DFT results

With PBE, we obtain for a neutral In vacancy (site 1 of 5) in In5AlN6 (space group P3m1) (36-atom cell) a calculated E_gap (HOMO-LUMO) of 0.000 eV. Calculations on the (100) face of η2-AlCu (11.0 Å slab) with EAM (force field) yield a surface energy σ of 1.61 J/m2. With PBEsol, we obtain for the (112̄0) face of ordered Mg₀.₅Cd₀.₅Te (space group P3m1, No. 156) (9.1 Å slab) a surface energy σ of 0.28 J/m2. With PBE, we obtain for the (001) surface of Tc (space group Fm-3m) (11.6 Å film) a calculated E_gap of 0.00 eV. Measurements on bulk Tc (P63/mmc) find a band gap of 0 eV (a metal, no gap). Calculations on the (100) face of KLaHf₂O₆ (space group I4̄2m, No. 121) (5.7 Å slab) with r2SCAN yield an ionization potential (IP) of 5.47 eV. With PBEsol, we obtain for Sc₂InAlN₄ (space group R3̄m, No. 166) a conduction-band effective mass of 0.52 m0. Calculations on a neutral N vacancy defect in willemite-II trisilicon tetranitride (28-atom host supercell) with PBE yield a calculated widest gap in the density of states around EF of 1.839 eV and a calculated E_gap (HOMO-LUMO) of 0.000 eV. In experiments on undoped Si3N4 (amorphous), the band gap is 5.0 eV (approximate value). Calculations on the (100) face of ordered Si₀.₅Ge₀.₅O₂ (space group Cmmm, No. 65) (12.3 Å slab) with revPBE (remark: doubtful: it includes the strain energy of another functional's geometry) yield a surface energy σ of 0.92 J/m2. Calculations on a neutral Te vacancy defect (site 1 of 4) in a sheet of BiSb₃Se₂Te₄ (20-atom host supercell) with PBE+rVV10L (remark: doubtful) yield an electron affinity (EA) of 4.26 eV. With PBE, we obtain for a (101̄0) slab of metallic silver (around 7 Å in thickness) a WF of 4.37 eV. Calculations on a (111) slab of Ni₃Fe (thickness ~8 Å, Pd replacing the outermost Ni atoms) with PBEsol yield a highest spin moment of any atom of 2.931 μ_B. With PET-MAD-S 1.6 (machine-learned potential), we obtain for In₂Al₃GaAs₆ (space group C2, No. 5) a mean atomic volume of 24.6 Å3/atom.